First-principles data

According to DFT (LDA), Co1 Ni3 Pt2 [P3m1] has a magnetic moment of 0.67 μB/atom. According to r²SCAN+D3(BJ), chalcopyrite zinc tin nitride (biaxially strained by +0.5% in the (001) plane) has a calculated Eg^dir of 0.398 eV. At the DFT-r2SCAN level, white tin (tin) (biaxially strained by +0.8% in the (100) plane) shows a calculated bandgap of 0.00 eV. In the lab, unstrained Sn (I41/amd) shows a band gap of 0 eV (a metal, no gap). According to DFT-HSE06, Mo5 Ta1 [Cmmm] (external pressure of 5 GPa) has a cell volume per atom of 15.5 Å³/atom. At the DFT-PBEsol level, Al1 Cu4 Pt1 [F-43m] shows an intraband plasma frequency ωp (isotropic average) of 5.164 eV, an orientation-averaged ρλ product of 11.68 10⁻¹⁶ Ω m², a polycrystalline Poisson's ratio ν (Hill average) of 0.380, an isotropic aggregate VP of 4.757 km s⁻¹, a speed of sound (shear waves, polycrystal) of 2.091 km s⁻¹ and a Debye temperature from elastic wave velocities of 303.0 K. According to vdW-DF-cx, Al3 Rh5 [Cmmm] has a DOS near EF (about ±0.2 eV) of 0.654 states/eV per atom. At the DFT-HSE06 level, Mo1 Si1 V1 [P4/nmm] (remark: doubtful: it includes the strain energy of another functional's geometry) shows a formation energy per atom of -0.47 eV per atom. According to r²SCAN+D3(BJ), alpha-arsenic telluride [C2/m] (-4.5% [001] uniaxial strain, lateral dimensions fixed) has a strain energy of 9.133 meV atom⁻¹ and a uniaxial stress σ (positive in tension) of -2.336 GPa. According to rev-vdW-DF2, Ru2 Si1 V1 [P4/mmm] (remark: doubtful: it includes the strain energy of another functional's geometry) has a formation energy per atom of -0.44 eV per atom. According to DFT-r2SCAN, Ca1 La2 O6 Zr1 [R3] has a lowest optical-branch frequency at the BZ center (negative for an imaginary mode) of 113.3 cm-1, an ε∞ (isotropic average) of 4.197, a directionally averaged long-wavelength refractive index of 2.049 and a birefringence n∥ − n⊥ relative to the optic axis of -0.063. According to DFT-r2SCAN, FePd3 [P4/mmm] has a magnetic moment of 0.00 μB/atom. In the lab, FePd3 (Cu3Au type, Pm-3m) shows a saturation moment per atom of 1 μB (approximate value). At the HSE06+D3(BJ) level, ordered AlSe0.25S0.75 [Cm] shows a K0 of 39 GPa. At the DFT-r2SCAN level, Nb1 Pd1 Ta1 [P4/nmm] shows a formation energy per atom of -0.27 eV per atom. At the r²SCAN+D3(BJ)-ATM level, Au2 Mg1 Si2 Ti1 [P-6m2] shows a magnetic moment of 0.04 μB/atom. According to DFT-r2SCAN, B2 Ca1 Ge1 O6 [R-3] has a conduction-band effective mass of 1.31 mₑ. According to PBEsol+SOC, γ′-trinickel aluminide [Pm-3m] has a DOS near EF (about ±0.4 eV) of 0.985 states/eV per atom, a highest spin moment of any atom of 0.235 Bohr magnetons and a maximum magnitude of the site-projected orbital moment of 0.015 Bohr magnetons. In experiments on Ni3Al (Pm-3m), the ordered moment is 0.075 μB (cubic Cu3Au type (L1_2), for Ni, magnetisation).